Sc3Ni7B2 (P63/mmc)
functional: GGA-PBEsol
volume per atom: 11.7 Å³/atom

Ba7Ta6O21 (C2/m)
functional: r²SCAN
volume per atom: 15.7 Å³/atom

ZrPt (P6_3/mmc)
functional: r²SCAN
volume per atom: 20.5 Å³/atom
experimental value: ZrPt (Pm-3m): volume 18.13 Å³/atom (diffraction)

CaMoO3 (Pnma)
functional: r²SCAN+U
volume per atom: 12.0 Å³/atom
experimental value: volume 11.84 Å³/atom (diffraction)

HgMo2Te4 (P-3m1)
functional: r²SCAN+rVV10
volume per atom: 26.1 Å³/atom

PbHf(BO3)2 (R-3)
functional: r²SCAN
volume per atom: 12.3 Å³/atom

RbKSi4O9 (P-1)
functional: r²SCAN
volume per atom: 17.8 Å³/atom

LiAsTeO6 (P321)
functional: r²SCAN+rVV10
volume per atom: 10.1 Å³/atom

K2PbS2 (P31m)
functional: HSEsol
volume per atom: 29.5 Å³/atom

ScTa27As18S18 (Cm)
functional: r²SCAN
volume per atom: 18.4 Å³/atom

YNi4In (Cmmm)
functional: r²SCAN
volume per atom: 15.0 Å³/atom

YCu2Al3 (P6/mmm)
functional: r²SCAN
volume per atom: 16.4 Å³/atom

Li2LaAlTe4 (I-42m)
functional: r²SCAN+rVV10
volume per atom: 28.6 Å³/atom

RhPt5Si2 (P2_1/m), nonmagnetic calculation
functional: r²SCAN
volume per atom: 14.6 Å³/atom

radium telluride (Fm-3m)
functional: r²SCAN+rVV10
volume per atom: 46.9 Å³/atom

AgCu2NbTe4 (P-42m)
functional: r²SCAN+rVV10
volume per atom: 27.6 Å³/atom